Simulation summary

| formula | space group | system | functional | remark | result | measured |
|---|---|---|---|---|---|---|
| Be2Ge2PAs3 | C2 | - | SevenNet-0 (machine-learned potential) | - | K0 66 GPa | - |
| (101)-oriented NbPd2Al3 surface | P4/mmm | 5.6 Å film | GGA-PBEsol | - | γ_surf 1.92 J/m^2 | - |
| ScZrRu2 | Fm-3m | - | r²SCAN | - | lattice constant a 6.454 Å; ρ_calc 8.359 g cm⁻³; mean nearest-neighbour distance 2.795 Å; minimum distance between any two atoms 2.795 Å | - |
| Cs2RbInI4 | P2/m | Te substituting for I (next to 3 Cs, 1 In and 2 Rb), 1 in 16 | DSH | doubtful | calculated largest spacing between adjacent energy levels near the Fermi level 2.564 eV | - |
| chalcopyrite copper thiogallate | I-42d | C dopant on a S site, 1 in 16 | GGA-PBEsol | - | energy of substitution 3.98 eV | - |
| MgAl2Se4 | R-3m | - | r2SCAN+D4 | - | harmonic mean of the directional hole effective masses 0.803 m₀ | - |
| TaWMo2 | P4/mmm | neutral missing Mo atom, 32-atom cell | r2SCAN+SOC | - | DOS near EF (about ±0.4 eV) 0.557 states/eV per atom | - |
| (11-20)-oriented UCuGa surface | P6_3/mmc | 4.6 Å film | GGA-PBEsol | - | γ_surf 1.60 J/m^2 | - |
| Ba2AuCuAs2 | P-6m2 | (11-20) surface, 6.6 Å film | GGA-PBEsol | - | ionization energy 3.51 eV | - |
| PuAl2 | Fd-3m | neutral missing Pu atom, 24-atom cell, Pu-rich | GGA-PBEsol | doubtful | formation energy 3.01 eV | - |
| Y3RuIn3Ge2 | P-62m | (10-10) surface, 18.8 Å film | MS0 | - | work function 3.18 eV | - |
| AgAs2 | P21/c | (001) surface, 11.6 Å film | r2SCAN+D3(BJ) | - | ionization energy 4.86 eV | - |
| Hf2Ta2CN3 | P-3m1 | Nb dopant on a Ta site, 1 in 8 | MACE-MPA-0 (machine-learned potential) | - | energy of substitution 0.27 eV | - |
| GaPTe2Se2 | P1 | - | WC | doubtful: it relaxed to a cell whose proportions differ from the given one's by over 8% | harmonic mean of the directional hole effective masses 0.238 m₀ | - |
| LaSb2 | P21/c | (010) surface, 10.9 Å film | HISS | - | work function 3.79 eV | - |
| TiBr2 (titanium(II) bromide) | - | vanadium dopant on a Ti site in a sheet, 25% V | LDA | doubtful: the cells may be in different spin or electronic states, so their differences needn't come from the stated change | total magnetic moment per cell 2.998 Bohr magnetons; highest spin moment of any atom 2.009 Bohr magnetons | - |
| hP16-tungsten triboride | - | neutral missing B atom, 48-atom cell | AM05 | - | DOS near EF (about ±0.4 eV) 0.137 states/eV per atom | - |
| K4Ba4Hg4Bi3Sb | P-43m | - | HSE | - | ρ_calc 6.282 g cm⁻³; mean nearest-neighbour distance 3.633 Å; lattice constant a 8.418 Å; mean Bi–neighbor distance (8 nearest neighbors) 3.652 Å; mean Sb–neighbor distance (8 nearest neighbors) 3.625 Å | - |
| Sr6Rh2Ag | P-31m | - | HSE | doubtful: it includes the strain energy of another functional's geometry | ΔHf -0.21 eV atom⁻¹ | - |
| (100)-oriented Sr2CuGaO3S surface | P4/nmm | 7.7 Å film | HSE | - | calculated bandgap 1.23 eV | bulk Sr2CuGaO3S (P4/nmm): band gap = 2.43 eV (powder, diffuse reflectance) |
| ordered TiIn0.5Ga0.5 | P4/mmm | neutral missing Ti atom, 32-atom cell | r2SCAN+D3(BJ)-ATM | - | DOS near EF (about ±0.4 eV) 0.708 states/eV per atom | - |
| ZrNbNi2Ge4 | P4mm | - | optB88-vdW | - | calculated bandgap 0.00 eV | - |
| Np2Pt2In | P4/mbm | - | vdW-DF2 | not the ground state | net magnetization 1.47 μB/atom | - |
| Nb9TeSe5 | Fmm2 | - | rev-vdW-DF2 | - | ΔHf -0.57 eV atom⁻¹ | - |
| t-tellurium | - | - | GGA-PBEsol | - | average volume per atom 31.7 Å³ per atom | volume = 34.00 Å³/atom (diffraction) |
| Ta8Ru | I4/mmm | - | r²SCAN | - | DOS near EF (about ±0.4 eV) 0.925 states/eV per atom | - |
| Mg2NbIn | P4/mmm | neutral Mg-on-In antisite, 32-atom cell, from the pure elements | GGA-PBEsol | - | formation energy 0.79 eV | - |
| La2Mn2CGe2 | C2/m | (010) surface, 6.1 Å film | HSE | - | DOS near EF (about ±0.2 eV) 0.278 states/eV per atom; spin polarization near the Fermi level 49.70 %; highest spin moment of any atom 3.268 Bohr magnetons | - |
| ordered MoS1.5Te0.5 | C2/m | neutral missing Mo atom (next to 4 S and 2 Te), 24-atom cell, from the pure elements | r²SCAN | doubtful: it includes the strain energy of another functional's geometry | formation energy 4.89 eV | - |
| ordered MoS0.5Se1.5 | Pm | - | LDA | - | calculated bandgap 0.00 eV | - |
| Zr2N2O | C2/m | neutral missing Zr atom (6-fold site), 30-atom cell, from the pure elements | HSE | doubtful: it includes the strain energy of another functional's geometry | formation energy 13.42 eV | - |
| (0001)-oriented RuRh3 surface | P6_3/mmc | 6.5 Å film | GAM | doubtful: it includes the strain energy of another functional's geometry | γ_surf 2.13 J/m^2 | - |